{"formula": "MgCu₂SiS₃Se", "sg": "Cm", "xc": "HISS+SOC", "remark": "without LO-TO splitting", "highest Γ-point phonon frequency [cm-1]": 527}
{"formula": "Cu₂Ga₃", "sg": "P3̄m1", "case": "+2.25% [0001] uniaxial strain", "xc": "PET-OMAD-S (machine-learned potential)", "remark": "without LO-TO splitting", "highest Γ-point phonon frequency [cm-1]": 204}
{"formula": "Bi₄Se₂S", "sg": "R3̄m", "case": "external pressure of 3 GPa", "xc": "LDA", "remark": "without LO-TO splitting", "highest Γ-point phonon frequency [cm-1]": 222}
{"formula": "LuSi", "sg": "Cmcm", "case": "on the lattice of HfSi", "xc": "r2SCAN", "remark": "without LO-TO splitting", "highest Γ-point phonon frequency [cm-1]": 432}
{"formula": "KCuCl₂", "sg": "I4̄2d", "case": "under biaxial strain of +0.75% in the (001) plane", "xc": "r²SCAN+D4", "remark": "without LO-TO splitting", "highest Γ-point phonon frequency [cm-1]": 264}
{"formula": "InGaS₂Se", "sg": "Cmc2₁", "case": "-2.25% [010] uniaxial strain", "xc": "LDA", "remark": "without LO-TO splitting", "highest Γ-point phonon frequency [cm-1]": 384}
{"formula": "isoferroplatinum (FePt₃)", "xc": "PBEsol", "remark": "not the ground state; without LO-TO splitting", "highest Γ-point phonon frequency [cm-1]": 194}
{"formula": "ZrS₂", "sg": "R3̄m", "measured": "ZrS2 (P-3m1): highest zone-centre phonon = 335 cm⁻¹ (Raman at room temperature)", "xc": "r²SCAN+D3(BJ)", "remark": "without LO-TO splitting", "highest Γ-point phonon frequency [cm-1]": 353}
{"formula": "calcium ferrite-type SrSc₂O₄", "xc": "rigid-ion Morse (force field)", "remark": "without LO-TO splitting", "highest Γ-point phonon frequency [cm-1]": 716}
{"formula": "In₃AlP₂As₂", "sg": "Pmm2", "xc": "PBEsol", "remark": "without LO-TO splitting", "highest Γ-point phonon frequency [cm-1]": 384}
{"formula": "RuCu₅", "sg": "Cmmm", "xc": "r2SCAN", "remark": "without LO-TO splitting", "highest Γ-point phonon frequency [cm-1]": 253}
{"formula": "Li₂AcInSe₃S", "sg": "Cm", "xc": "PET-OMat-S+D3(BJ) (machine-learned potential)", "remark": "without LO-TO splitting", "highest Γ-point phonon frequency [cm-1]": 377}
{"formula": "MgZr3Au2NiAl2", "sg": "Amm2", "xc": "PET-OMat-S (machine-learned potential)", "remark": "without LO-TO splitting", "highest Γ-point phonon frequency [cm-1]": 324}
{"formula": "YInCO", "sg": "R-3m", "xc": "HSE06", "remark": "without LO-TO splitting", "highest Γ-point phonon frequency [cm-1]": 595}
{"formula": "HfOsCoGa", "sg": "F-43m", "case": "on the lattice of HfFeCoGa", "xc": "PET-OMat-S (machine-learned potential)", "remark": "without LO-TO splitting", "highest Γ-point phonon frequency [cm-1]": 237}
{"formula": "Ga₅P₃AsSb", "sg": "R3m", "xc": "r2SCAN", "remark": "without LO-TO splitting", "highest Γ-point phonon frequency [cm-1]": 374}
{"formula": "Cs₃AgMoWO₈", "sg": "P3m1", "xc": "HSE06", "remark": "without LO-TO splitting", "highest Γ-point phonon frequency [cm-1]": 961}
{"formula": "ZrVMo", "sg": "P3m1", "case": "in the unit cell of ZrNbMo", "xc": "PET-OMAD-S (machine-learned potential)", "remark": "without LO-TO splitting", "highest Γ-point phonon frequency [cm-1]": 208}
{"formula": "LaAuSO₂", "sg": "P2₁", "case": "under biaxial strain of -2.4% in the (001) plane", "xc": "r2SCAN", "remark": "without LO-TO splitting", "highest Γ-point phonon frequency [cm-1]": 581}
{"formula": "Ba₂Au₃", "sg": "R3̄m", "xc": "PBEsol", "remark": "without LO-TO splitting", "highest Γ-point phonon frequency [cm-1]": 119}
{"formula": "ordered Cd₀.₄Zn₀.₆Se", "sg": "R3m", "xc": "PBEsol", "remark": "without LO-TO splitting", "highest Γ-point phonon frequency [cm-1]": 233}
{"formula": "NaGaO₂", "sg": "R3̄m", "case": "under biaxial strain of +3% in the (0001) plane", "xc": "vdW-DF3-opt2", "remark": "doubtful; without LO-TO splitting", "highest Γ-point phonon frequency [cm-1]": 521}
{"formula": "RbRhO₂", "sg": "R3̄m", "xc": "PET-MAD-S 1.6+D3(BJ) (machine-learned potential)", "remark": "without LO-TO splitting", "highest Γ-point phonon frequency [cm-1]": 492}
{"formula": "Ni₂HfGe₂", "sg": "I4/mmm", "xc": "AM05", "remark": "without LO-TO splitting", "highest Γ-point phonon frequency [cm-1]": 317}